Computed values

When Al4O15Sr6Y2 (C2) is calculated with DFT-r2SCAN, the volume is 14 Å³ per atom.
When Re3Sc2Ti (R-3m) is calculated with DFT-r2SCAN, the volume is 17 Å³ per atom.
We ran DFT-r2SCAN on K2SbSn (Pbcm) and found that its volume is 36 Å³ per atom.
When tantala (Pmmn) is calculated with DFT-HSE06, the volume is 14 Å³ per atom. Measurements on Ta2O5 (Pmmm) find a volume of 12.73 Å³/atom (diffraction).
When trirutile nickel antimonate is calculated with r2SCAN+U, the volume is 11 Å³ per atom.
We ran DFT-r2SCAN on AgBa2O4Sc (P4/mmm) and found that its volume is 18 Å³ per atom.
We ran DFT-r2SCAN on yttrium trifluoride (P-3c1) and found that its volume is 11 Å³ per atom. In experiments on YF3 (Pnma), the volume is 11.95 Å³/atom (diffraction).
We ran DFT-r2SCAN on O2SnZn (C2/m) and found that its volume is 15 Å³ per atom.
When CsTe3YZn (Cmcm) is calculated with r2SCAN+rVV10, the volume is 36 Å³ per atom. Experimentally, it has a volume of 35.46 Å³/atom (153 K, diffraction).
When LiO2Ta (P6_3/mmc) is calculated with r2SCAN+rVV10, the volume is 9 Å³ per atom.
When Ir3Zn5 (Cmmm) is calculated with DFT-r2SCAN, the volume is 14 Å³ per atom.
We ran r2SCAN+U on Fe11O12 (P-1) and found that its volume is 10 Å³ per atom.